First-principles data

crystal & space group & method & remark & result & measured \\
\hline
Pd3P4S2 & No. 14 & HSE06+D3 & - & calculated least direct gap 1.69 eV; density 5.57 g/cm³; energy above competing phases 11 meV/atom & - \\
LiHfPtGa & No. 216 & HSE06 hybrid DFT & - & calculated least direct gap 2.57 eV; calculated band gap with spin-orbit coupling 1.79 eV; density 12.12 g/cm³; energy above competing phases -96 meV/atom & - \\
MoSeS & No. 164 & HSE06 hybrid DFT & - & calculated least direct gap 1.07 eV & - \\
RbSnF3 & No. 62 & HSE06 hybrid DFT & - & calculated least direct gap 4.65 eV & - \\
Nd3O4F & No. 166 & HSE06 hybrid DFT & 4f levels left out & calculated least direct gap 5.70 eV & - \\
Zn3TiGe2N6 & No. 33 & HSE06 hybrid DFT & - & calculated least direct gap 3.94 eV; calculated band gap with spin-orbit coupling 3.94 eV; density 5.65 g/cm³; energy above competing phases 13 meV/atom & - \\
RbCuSe & No. 187 & HSE06 hybrid DFT & - & calculated least direct gap 1.37 eV & - \\
HgGaAlSiAs4 & I-4 & HSE06 hybrid DFT & - & calculated least direct gap 1.07 eV & - \\
CsIr3Te8 & No. 2 & HSE06 hybrid DFT & - & calculated least direct gap 0.82 eV & - \\
HgCd3As2Br2 & No. 10 & HSE06 hybrid DFT & - & calculated least direct gap 1.62 eV & - \\
ErBO3 & No. 2 & HSE06 hybrid DFT & 4f levels left out & calculated least direct gap 6.98 eV & - \\
CsZnBrCl2 & No. 62 & HSE06 hybrid DFT & - & calculated least direct gap 5.16 eV & - \\
h-GaTe & - & HSE06 hybrid DFT & - & calculated least direct gap 1.48 eV & GaTe (P63/mmc): smallest direct gap 1.45 eV (film, optical transmission) \\
BaCdTe2 & No. 15 & HSE06 hybrid DFT & - & calculated least direct gap 2.33 eV; density 5.40 g/cm³; energy above competing phases 72 meV/atom & - \\
Tl2PbZrSe4 & No. 121 & HSE06 hybrid DFT & - & calculated least direct gap 2.23 eV & - \\
CaBi2O4 & C2/c & HSE06 hybrid DFT & - & calculated least direct gap 3.72 eV & - \\
TlHg2Cl5 & No. 11 & HSE06 hybrid DFT & - & calculated least direct gap 4.02 eV; calculated band gap with spin-orbit coupling 3.77 eV & - \\
AgInSi2AsP3 & No. 1 & HSE06 hybrid DFT & - & calculated least direct gap 1.59 eV; calculated band gap with spin-orbit coupling 1.58 eV & - \\
trirutile Ta2VO6 & - & HSE06 hybrid DFT & - & calculated least direct gap 1.63 eV; calculated band gap with spin-orbit coupling 1.62 eV; density 8.11 g/cm³; energy above competing phases -45 meV/atom & - \\
RhPS & No. 29 & HSE06 hybrid DFT & - & calculated least direct gap 2.55 eV; calculated band gap with spin-orbit coupling 2.20 eV & - \\
(SF3)(BF4) & No. 62 & HSE06 hybrid DFT & - & calculated least direct gap 7.34 eV & - \\
Tl2Hg4AlCl9 & No. 1 & HSEsol & - & calculated least direct gap 4.16 eV; calculated band gap with spin-orbit coupling 4.08 eV; density 5.25 g/cm³; energy above competing phases 30 meV/atom & - \\
K3Bi2InS6 & No. 160 & HSE06 hybrid DFT & - & calculated least direct gap 0.70 eV & - \\
BiAsO3 & No. 161 & PBE0 & - & calculated least direct gap 4.31 eV; density 5.66 g/cm³; energy above competing phases 110 meV/atom & - \\
LaBi2Te4I & No. 156 & HSE06 hybrid DFT & - & calculated least direct gap 1.26 eV & - \\
Zn4GeTe5 & No. 156 & HSE06 hybrid DFT & - & calculated least direct gap 1.88 eV & - \\
Sn4WO11 & No. 2 & HSE06 hybrid DFT & - & calculated least direct gap 3.51 eV; calculated band gap with spin-orbit coupling 3.47 eV & - \\
Cs4Cu2BiP & No. 38 & HSE06 hybrid DFT & - & calculated least direct gap 1.58 eV; calculated band gap with spin-orbit coupling 1.47 eV & - \\
α'-Sr2SiO4 & No. 62 & HSE06 hybrid DFT & - & calculated least direct gap 6.24 eV & - \\
Ca3MgTa2N6 & No. 12 & HSEsol & - & calculated least direct gap 2.26 eV; density 6.86 g/cm³; energy above competing phases -8 meV/atom & - \\
Li3Zr4Ni4In3Sn & R3m & HSE06 hybrid DFT & - & calculated least direct gap 0.78 eV; density 7.35 g/cm³; energy above competing phases 10 meV/atom & - \\
Mg2HgTe3 & No. 156 & HSE06 hybrid DFT & - & calculated least direct gap 1.37 eV; calculated band gap with spin-orbit coupling 1.07 eV & - \\